First-principles data

According to DFT-PBEsol, Mo$_2$NbAl [Fm$\bar{3}$m] has a DOS at the Fermi level of 0.872 states/eV per atom and an average v$_F$ of 4.203 10⁵ m/s.
At the SevenNet-0 (machine-learned potential) level, W$_2$GeSi$_3$ [C2/m] (uniaxial [100] strain of +0.5%) shows a volume per atom of 14.2 Å3/atom.
According to Stillinger-Weber (force field), Zn$_3$CdSe$_4$ [P3m1] (with the lattice vectors of CdZn$_3$S$_4$) has an elastic tensor component C$_{44}$ of 48.91 GPa.
According to SevenNet-0 (machine-learned potential), Hg2MgSTe2 [Imm2] has an isotropic shear modulus μ (Hill approximation) of 9.70 GPa, a VRH Young's modulus of 26.73 GPa, a ν$_H$ of 0.378, a v$_L$ (polycrystal) of 2.843 km s⁻¹, an aggregate shear-wave velocity V$_S$ of 1.260 km s⁻¹ and a θ$_D$ from the mean sound velocity of 132.9 K.
According to DFT-PBEsol, Si$_3$CSn$_2$ [P3m1] has a density of electronic states g(E) within roughly 0.2 eV on either side of the Fermi level of 0.152 states/eV per atom.
According to DFT-PBE, orthorhombic BaBr$_2$ has a crystal density of 4.636 g cm⁻³, an average distance from each atom to its closest neighbor of 3.300 angstrom, a unit cell dimension a of 8.364 angstrom, a lattice constant b of 5.063 angstrom, a c lattice constant of 10.05 angstrom and an average distance from the Br site to the atoms in its nearest-neighbour shell of 3.335 angstrom. In the lab, it shows a density of 4781 kg/m³, or 4.781 g/cm³ (297 K) and a = 8.276, b = 4.956, c = 9.919 Å (diffraction, on the paper's own axes).
According to PET-OMAD-S (machine-learned potential), WC-type MoN (remark: doubtful: it includes the strain energy of another functional's geometry) has an E − E(P63mc) of 96.79 meV per atom.
At the DFT-r2SCAN level, Hf3Zr3N4O6 [Cm] (+2% uniaxial strain along [010]) shows a volume per atom of 14.1 Å3/atom.